Calculated properties

Task: estimate the HSE06@PBE result for CaF2 (space group Fm-3m).
Answer: calculated electronic band gap 9.5 eV
In the lab, CaF2 (Fm-3m) shows a band gap of 12.2 eV.

Q: What does DFT-PBEsol give for corundum-type indium sesquioxide (space group R-3c) (+3% [0001] uniaxial strain)?
A: The strain averaged over the two transverse directions is -0.779 %.

Q: What does DFT-PBE give for PbGaSnH (space group P3m1)?
A: The ΔE$_{f}$ is 0.2 eV/atom.

Task: estimate the rSCAN result for Cu$_{2}$V$_{3}$S$_{6}$Te (space group P-62m).
Answer: average DOS within approximately ±0.4 eV of the Fermi level 0.469 states/eV per atom

Q: What does PBE+D3(BJ) give for Mo3ReS5Se3 (space group P3m1, #156) (under biaxial strain of +0.8% in the (0001) plane)?
A: The largest local spin magnetic moment μ$_{spin}$ is 0.338 Bohr magnetons, the energy relative to the unstrained structure is 1.459 meV atom⁻¹ and the average in-plane stress (tensile positive) is 1.581 GPa.

Q: What does DFT-PBEsol give for Ti$_{2}$NbVSi$_{8}$ (space group C222)?
A: The average DOS within approximately ±0.4 eV of the Fermi level is 0.314 states/eV per atom.

Q: What does HSE06+D3(BJ) give for sodium bismuth disulfide (NaBiS$_{2}$) (space group Fdd2)?
A: The calculated electronic band gap is 1.7 eV.
In experiments on NaBiS2 (alloy, Fm-3m), the band gap is 1.4 eV (nanostructure, optical absorption).

Task: estimate the DFT-PBE result for InScO$_{3}$ (space group P6$_{3}$/mmc).
Answer: calculated electronic band gap 2.3 eV

Q: What does DFT-PBEsol give for Hf$_{4}$Ti$_{2}$C$_{3}$N$_{3}$ (space group Pm) (remark: doubtful: it includes the strain energy of another functional's geometry)?
A: The ΔE$_{f}$ is -1.4 eV/atom.

Q: What does DFT-PBEsol give for ordered Hg$_{0.5}$Zn$_{0.5}$Te (space group P3m1) (+1% [0001] uniaxial strain)?
A: The lowest zone-center optical phonon frequency (negative if imaginary) is 23.17 cm^-1.

Q: What does rev-vdW-DF2 give for GeBiSb$_{3}$Se$_{7}$ (space group P3m1)?
A: The density is 6.229 g/cm³, the average nearest-neighbor distance is 2.847 Å, the unit-cell parameter a is 4.072 Å, the c-axis length is 22.28 Å and the average Se-site bond length (first coordination sphere) is 2.911 Å.

Task: estimate the DFT-PBE result for YO (space group F-43m) (+2% biaxial strain in the (110) plane).
Answer: average DOS within approximately ±0.2 eV of the Fermi level 0.794 states/eV per atom, mean Fermi speed 3.799 10⁵ m/s, energy relative to the unstrained structure 8.687 meV atom⁻¹ and average in-plane stress (tensile positive) 3.667 GPa

Task: estimate the RPBE result for IrPd$_{3}$ (space group P-6m2) (in the IrRh$_{3}$ lattice).
Answer: D(E$_{F}$) 1.641 states/eV per atom

Task: estimate the DFT-PBE result for CdAgPO4 (space group Cmcm) (-1.5% biaxial strain in the (001) plane, other dimensions held).
Answer: calculated minimum direct band gap 1.740 eV

Task: estimate the PBE+D3(BJ) result for ordered ZrSe$_{0.5}$Te$_{1.5}$ (space group P-6m2) (ordered, space group P3m1, 15% unlike pairs).
Answer: density 6.379 g/cm³, average nearest-neighbor distance 2.855 Å, unit-cell parameter a 3.812 Å and c-axis length 26.65 Å

Q: What does DFT-r2SCAN give for In$_{4}$P$_{2}$AsSb (space group C2)?
A: The energy relative to the Pmm2 ordering is 0.121 meV atom⁻¹.

Task: estimate the MACE-MPA-0+D3(BJ) (machine-learned potential) result for CuPt-ordered In$_{0.5}$Ga$_{0.5}$P (space group R3m).
Answer: average volume per atom 23 A^3/atom

Task: estimate the DFT-PBE result for LaMn$_{2}$Ge$_{2}$ (space group I4/mmm) (+3.38% shear deformation between [001] and [100]).
Answer: magnetic moment 0.8 Bohr magnetons per atom
Experimentally, unstrained LaMn2Ge2 (ThCr2Si2 type, I4/mmm) has a saturation moment per atom of 0.6 μB (powder, 4.2 K, at 20 kOe, Faraday method).

Task: estimate the DFT-PBE result for Pb2ScNbO6 (space group Amm2) (remark: doubtful: it includes the strain energy of another functional's geometry).
Answer: ΔE$_{f}$ -2.3 eV/atom

Task: estimate the DFT-PBE result for willemite-II Si3N4 (space group I-43d).
Answer: lowest zone-center optical phonon frequency (negative if imaginary) 277.1 cm^-1

Task: estimate the PBE+D3(BJ) result for elemental selenium (Se) (space group C2/m).
Answer: density 5.955 g/cm³, average nearest-neighbor distance 2.665 Å, unit-cell parameter a 6.738 Å, lattice parameter b 3.793 Å, c-axis length 5.172 Å and angle between the a and c axes of the conventional cell 91.27 °
In experiments on Se (phase not stated), the density is 4800 kg/m³ (at STP).

Task: estimate the DFT (LDA) result for Au$_{3}$In$_{4}$Sn$_{2}$ (space group P3m1) (remark: doubtful: it includes the strain energy of another functional's geometry).
Answer: ΔE$_{f}$ -0.2 eV/atom

Q: What does vdW-DF-C09 give for Ba2HfPbO6 (space group P4/mmm)?
A: The ΔE$_{f}$ is -2.8 eV/atom.

Task: estimate the DFT-PBE result for Ru$_{3}$Co$_{2}$Ni (space group P4/mmm).
Answer: ΔE$_{f}$ 0.3 eV/atom